First-principles data

rev-vdW-DF2 run on Mo2O2ICl7 [P1, no. 1], pressure: 2 GPa finished: volume = 21.8 Å³/atom
DFT-PBEsol run on Ba2NbMoO6 [Fm-3m, no. 225], pressure: 20 GPa (remark: not the ground state) finished: magnetic moment = 0.00 μB/atom
hybrid DFT (HSE06) run on Zr2HfS2Se4 [P3m1, no. 156], +1.5% biaxial strain in (0001), no Poisson relaxation finished: calculated band gap = 1.21 eV
r2SCAN+D3(BJ) run on Ni2Se3S [C2/m, no. 12], (010)-plane biaxial strain: -0.75% finished: longest distance from Ni to its first shell of neighbours = 2.384 Å, strain normal to the (010) plane = 0.377 %
DFT (r2SCAN) run on FrCrTe2 [R-3m, no. 166] finished: shear modulus (Hill average) = 20.82 GPa, Young's modulus (Hill average) = 51.78 GPa, elastic constant C11 = 63.79 GPa, elastic constant C12 = 15.99 GPa, elastic constant C13 = 19.42 GPa, elastic constant C33 = 66.00 GPa
DFT-PBEsol run on praseodymium oxyselenide [P-3m1, no. 164] finished: density of states within about 0.2 eV of the Fermi level = 2.587 states/eV per atom, spin polarisation near the Fermi level = 100 %, largest spin moment on one atom = 1.855 μB
DFT (r2SCAN) run on Sn5SiC4 [Cm, no. 8], pressure: 8 GPa finished: density of states within about 0.2 eV of the Fermi level = 0.302 states/eV per atom
MACE-MPA-0 (machine-learned potential) run on NiAgCo3 [Cm, no. 8] finished: shear modulus (Hill average) = 57.45 GPa, Young's modulus (Hill average) = 154.2 GPa, Poisson's ratio (Hill average) = 0.342, longitudinal speed of sound in a polycrystal = 5.097 km/s, transverse speed of sound in a polycrystal = 2.500 km/s, elastic Debye temperature = 361.1 K
DFT-PBEsol run on Au2InBi [P4/mmm, no. 123], uniaxial strain ε = -1.5% along [100] finished: density of states within about 0.2 eV of the Fermi level = 0.428 states/eV per atom, mean Fermi velocity = 9.997 10⁵ m/s, energy relative to the unstrained cell = 0.257 meV/atom, uniaxial stress, positive in tension = 0.070 GPa
DFT-PBEsol run on Zr3ReAl3Si2 [P-62m], +3% uniaxial strain along [0001] finished: density of states within about 0.2 eV of the Fermi level = 0.554 states/eV per atom, energy relative to the unstrained cell = 8.484 meV/atom, uniaxial stress, positive in tension = 5.496 GPa
hybrid DFT (HSE06) run on CaTiCl5 [C2/c, no. 15] finished: magnetic moment = 0.14 μB/atom
hybrid DFT (HSE06) run on Ti3V3MoCo [R-3] (remark: doubtful: it includes the strain energy of another functional's geometry) finished: formation energy = 0.08 eV/atom
SevenNet-l3i5 (machine-learned potential) run on TaNb6Co6 [R-3m, no. 166] (remark: without LO-TO splitting) finished: highest zone-center phonon = 263 cm-1
DFT-PBEsol run on UCoGe [P6_3/mmc, no. 194] finished: lattice constant a = 4.333 Å, lattice constant c = 5.795 Å, density = 13.03 g/cm³, mean distance to the nearest neighbour = 2.632 Å
hybrid DFT (HSE06) run on MnPtFe4 [Cmmm, no. 65] finished: calculated band gap = 0.00 eV
DFT-PBEsol run on PtPdZnGa [P4mm, no. 99], keeping the PtPdAgGa lattice finished: elastic constant C13 = 116.5 GPa, elastic constant C33 = 159.1 GPa, elastic constant C44 = 44.67 GPa, Poisson's ratio (Hill average) = 0.368, longitudinal speed of sound in a polycrystal = 3.891 km/s, transverse speed of sound in a polycrystal = 1.778 km/s
PET-OMAD-S (machine-learned potential) run on antiperovskite Ti3InN finished: volume = 14.3 Å³/atom
DFT (r2SCAN) run on Pb2CdSnTe4 [Fmmm, no. 69] finished: lattice constant a = 9.061 Å, lattice constant b = 9.063 Å, lattice constant c = 12.71 Å, density = 7.357 g/cm³, mean distance to the nearest neighbour = 3.136 Å
hybrid DFT (HSE06) run on Ni3Ga [I4/mmm, no. 139], uniaxial strain ε = -1.5% along [110] finished: calculated band gap = 0.00 eV [experiment: unstrained Ni3Ga (Cu3Au type, Pm-3m): band gap 0 eV (a metal, no gap)]
HSE06+D3 run on HgGaCl4 [P-1, no. 2], uniaxially strained by +2.4% along [100], zero transverse strain finished: calculated band gap = 3.96 eV
PET-OMAD-S (machine-learned potential) run on LaZn5 [F-43m, no. 216] finished: volume = 17.9 Å³/atom [experiment: LaZn5 (P6/mmm): volume 18.36 Å³/atom (296 K, diffraction)]
DFT (LDA) run on Cd3HgS4 [R3m], +1% biaxial strain in the (11-20) plane finished: calculated smallest direct gap = 0.198 eV
HSEsol run on Ba3Sr3Ir3Al2Ga [Cm, no. 8], uniaxial strain ε = -0.8% along [010] finished: volume = 34.0 Å³/atom
DFT (r2SCAN) run on SiC2N4 [Pn-3m, no. 224], (111)-plane biaxial strain: +3.6% finished: onset of strong absorption (10 per μm) = 4.858 eV, reflectance at 589 nm = 6.932 %, refractive index at 589 nm = 1.715, extinction coefficient at 589 nm = 0.000, refractive index at 193 nm = 1.684, extinction coefficient at 193 nm = 1.229
r2SCAN+D3(BJ) run on C2H6Zn [P2_1/c, no. 14] finished: electron effective mass = 1.07 m_e
PET-OMAD-S (machine-learned potential) run on Cd4ZnSTe4 [Cm] finished: shear modulus (Hill average) = 15.92 GPa, Young's modulus (Hill average) = 42.64 GPa, Poisson's ratio (Hill average) = 0.339, longitudinal speed of sound in a polycrystal = 3.384 km/s, transverse speed of sound in a polycrystal = 1.669 km/s, elastic Debye temperature = 178.1 K
PET-OMat-S (machine-learned potential) run on Ti2Ir2Co2ZnGa [P-4m2, no. 115] finished: shear modulus (Hill average) = 60.38 GPa, Young's modulus (Hill average) = 164.3 GPa, elastic constant C11 = 311.3 GPa, elastic constant C12 = 98.92 GPa, elastic constant C13 = 180.2 GPa, elastic constant C33 = 233.1 GPa
DFT (r2SCAN) run on AgGaOS [P2_1/c, no. 14] finished: mean distance from the Ag site to its 6 nearest neighbours = 2.793 Å
DFT (r2SCAN) run on ScZr2In3 [Cmmm], -3.6% biaxial strain in the (010) plane, other dimensions held finished: mean distance to the nearest neighbour = 3.024 Å, shortest distance from Sc to its first shell of neighbours = 3.024 Å, longest distance from Sc to its first shell of neighbours = 3.106 Å
DFT-PBEsol run on NbFe3Te4 [P-43m] finished: magnetic moment = 1.11 μB/atom
DFT (r2SCAN) run on In3PAs2 [Imm2, no. 44], (001)-plane biaxial strain: +1.6% finished: longest distance from P to its first shell of neighbours = 2.592 Å, strain normal to the (001) plane = -1.764 %
DFT (r2SCAN) run on Sr3SnF2 [Cmcm, no. 63], pressure: 1 GPa finished: lattice constant a = 9.502 Å, lattice constant b = 12.38 Å, lattice constant c = 5.517 Å, density = 4.293 g/cm³, mean distance to the nearest neighbour = 2.609 Å, mean distance from the Sr site to its first shell of neighbours = 2.435 Å